PBEsol predicts that RbAgCuBr4 (space group P42/mmc) (+2% biaxial strain in the (100) plane) has a volume of 35 Å³/atom.
PET-OMat-S (machine-learned potential) predicts that FeGe3SSeTe2 (space group No. 6) (remark: not the ground state) has a volume of 25 Å³/atom.
PBE predicts that CMoNNb (space group No. 160) (P = 12 GPa) has a volume of 10 Å³/atom.
MACE-MPA-0 (machine-learned potential) gives CsCl-type BeCo a volume of 9 Å³/atom. As measured, it has a volume of 8.85 Å³/atom (diffraction).